crystal; space group; theory; result; experiment
KAsF6; R-3; r2SCAN; "absolute value of eQV_zz/h at the arsenic nucleus 3.36 MHz; As NQR frequency ν_NQR (highest line) 1.68 MHz; Vzz(F) 19.6 ×10²¹ V/m²; η of the EFG at F 0.08"; quadrupole coupling 2.87 MHz (for As, for ⁷⁵As, at 293 K, by nuclear magnetic resonance, on a powder)
calcium lanthanum copper oxide CaLa2Cu2O6; I4/mmm; r2SCAN; "absolute value of eQV_zz/h at the lanthanum nucleus 89.0 MHz; La NQR frequency ν_NQR (highest line) 19.1 MHz; Vzz(Cu) -4.83 ×10²¹ V/m²; η of the EFG at Cu 0.00; absolute value of eQV_zz/h at the copper nucleus 25.7 MHz; Cu NQR frequency ν_NQR (highest line) 12.8 MHz"; -
NaSrVO4; P21/c; r2SCAN; "absolute value of eQV_zz/h at the strontium nucleus 30.2 MHz; Sr NQR frequency ν_NQR (highest line) 4.87 MHz; Vzz(V) -1.94 ×10²¹ V/m²; η of the EFG at V 0.23; absolute value of eQV_zz/h at the vanadium nucleus 2.44 MHz; V NQR frequency ν_NQR (highest line) 0.519 MHz"; -
intermetallic Zr2CuIn; I4/mmm; r2SCAN; "absolute value of eQV_zz/h at the indium nucleus 14.8 MHz; In NQR frequency ν_NQR (highest line) 2.47 MHz"; -
nickel palladium germanide NiPdGe; P4/nmm; r2SCAN; "absolute value of eQV_zz/h at the germanium nucleus 17.4 MHz; Ge NQR frequency ν_NQR (highest line) 2.90 MHz"; -
intermetallic Sr2Mg4Zn3Ga; P-4m2; r2SCAN; "absolute value of eQV_zz/h at the gallium nucleus 21.0 MHz; Ga NQR frequency ν_NQR (highest line) 10.5 MHz"; -
Ba2Pd4BiAs3; P-4m2; r2SCAN; "absolute value of eQV_zz/h at the bismuth nucleus 652 MHz; Bi NQR frequency ν_NQR (highest line) 109 MHz"; -
intermetallic La4PdZn; F-43m; r2SCAN; "absolute value of eQV_zz/h at the zinc nucleus 3.46 MHz; Zn NQR frequency ν_NQR (highest line) 1.04 MHz"; -
cesium sodium tungsten bromide CsNaWBr6; P-31c; r²SCAN+U+rVV10; "absolute value of eQV_zz/h at the bromine nucleus 216 MHz; Br NQR frequency ν_NQR (highest line) 109 MHz"; -
C13H16ClCuN3O3; P-1; r²SCAN+rVV10; "absolute value of eQV_zz/h at the chlorine nucleus 7.06 MHz; Cl NQR frequency ν_NQR (highest line) 3.84 MHz"; -
copper magnesium iron oxide Cu3MgFe2O8; R-3m; r²SCAN+U; "absolute value of eQV_zz/h at the magnesium nucleus 1.53 MHz; Mg NQR frequency ν_NQR (highest line) 0.460 MHz; Vzz(Fe) 0.23 ×10²¹ V/m²; η of the EFG at Fe 0.00"; -
cadmium rhodium plutonium oxide CdRhPuO6; P-31c; r²SCAN+U; "absolute value of eQV_zz/h at the oxygen nucleus 4.77 MHz; O NQR frequency ν_NQR (highest line) 1.35 MHz"; -
TiPtIn2; Cmcm; r2SCAN; "absolute value of eQV_zz/h at the indium nucleus 189 MHz; In NQR frequency ν_NQR (highest line) 30.0 MHz"; -
MoSBr; F-43m; r2SCAN; "absolute value of eQV_zz/h at the sulfur nucleus 6.93 MHz; S NQR frequency ν_NQR (highest line) 3.47 MHz; Vzz(Br) -17.1 ×10²¹ V/m²; η of the EFG at Br 0.00; absolute value of eQV_zz/h at the bromine nucleus 128 MHz; Br NQR frequency ν_NQR (highest line) 64.0 MHz"; -
ScCrTeO6; P-31c; r²SCAN+U; "absolute value of eQV_zz/h at the oxygen nucleus 6.16 MHz; O NQR frequency ν_NQR (highest line) 1.66 MHz"; -
potassium lithium cerium sulfide K3LiCe3S8; R-3m; r²SCAN+rVV10; "absolute value of eQV_zz/h at the lithium nucleus 0.038 MHz; Li NQR frequency ν_NQR (highest line) 0.019 MHz; Vzz(Ce) 11.2 ×10²¹ V/m²; η of the EFG at Ce 0.18"; -
lithium chromium tin chloride LiCrSnCl6; P-31c; r²SCAN+U; "absolute value of eQV_zz/h at the chlorine nucleus 25.2 MHz; Cl NQR frequency ν_NQR (highest line) 13.3 MHz"; -
intermetallic BaSrMg2Sn2; P-3m1; r2SCAN; "absolute value of eQV_zz/h at the strontium nucleus 4.79 MHz; Sr NQR frequency ν_NQR (highest line) 0.799 MHz; Vzz(Mg) 2.70 ×10²¹ V/m²; η of the EFG at Mg 0.00; absolute value of eQV_zz/h at the magnesium nucleus 13.0 MHz; Mg NQR frequency ν_NQR (highest line) 3.89 MHz"; -
SbOF; P21/c; r²SCAN+rVV10; "absolute value of eQV_zz/h at the oxygen nucleus 5.98 MHz; O NQR frequency ν_NQR (highest line) 1.68 MHz; Vzz(F) 10.2 ×10²¹ V/m²; η of the EFG at F 0.07"; -
intermetallic Nb2AuGa; P4/mmm; r2SCAN; "absolute value of eQV_zz/h at the gallium nucleus 35.2 MHz; Ga NQR frequency ν_NQR (highest line) 17.6 MHz"; -
NdGeBO5; P2_1/c; r2SCAN; "absolute value of eQV_zz/h at the boron nucleus 1.15 MHz; B NQR frequency ν_NQR (highest line) 0.614 MHz"; -
MnH2C6O4S; C2/c; r²SCAN+rVV10; "absolute value of eQV_zz/h at the hydrogen nucleus 0.205 MHz; H NQR frequency ν_NQR (highest line) 0.157 MHz; Vzz(S) 15.4 ×10²¹ V/m²; η of the EFG at S 0.39; absolute value of eQV_zz/h at the sulfur nucleus 25.8 MHz; S NQR frequency ν_NQR (highest line) 13.2 MHz"; -
lithium nickel oxide LiNiO2; C2/m; r²SCAN+U; "absolute value of eQV_zz/h at the nickel nucleus 19.3 MHz; Ni NQR frequency ν_NQR (highest line) 9.74 MHz; Vzz(O) -6.08 ×10²¹ V/m²; η of the EFG at O 0.22; absolute value of eQV_zz/h at the oxygen nucleus 3.76 MHz; O NQR frequency ν_NQR (highest line) 1.12 MHz"; -
Ac5Bi2O10Cl; C2/m; r2SCAN; "absolute value of eQV_zz/h at the chlorine nucleus 4.79 MHz; Cl NQR frequency ν_NQR (highest line) 2.40 MHz"; -